First-principles data

| crystal | symmetry | lab value | method | result |
|---|---|---|---|---|
| Ni2MoO5 | P-1 | - | r²SCAN+U | mass per unit volume 5.71 g cm⁻³; energy relative to competing phases 20 meV atom⁻¹ |
| CuAl2PN4 | I-42m | - | DFT (r2SCAN) | modulus of rigidity 119 GPa; E-modulus 303 GPa |
| trigonal YHfSnN3 (yttrium hafnium tin nitride) | P3m1, trigonal | - | r²SCAN+rVV10 | V/N 16 Å3/atom |
| Zr3O2 | Ama2 | - | DFT (r2SCAN) | V/N 15 Å3/atom |
| orthorhombic CuMnSiO4 | F222, orthorhombic | - | r²SCAN+U | V/N 11 Å3/atom |
| hexagonal NaAgF2 (sodium silver fluoride) | P63/mmc, hexagonal | - | DFT (r2SCAN) | net spin moment 0.0 μB/atom |
| tetragonal Cu2GaAlS4 (copper gallium aluminum sulfide) | I-4, tetragonal | - | DFT (r2SCAN) | B0 87 GPa |
| Nb5N6 | P63/mcm | volume = 11.02 Å³/atom (diffraction) | DFT (r2SCAN) | V/N 11 Å3/atom |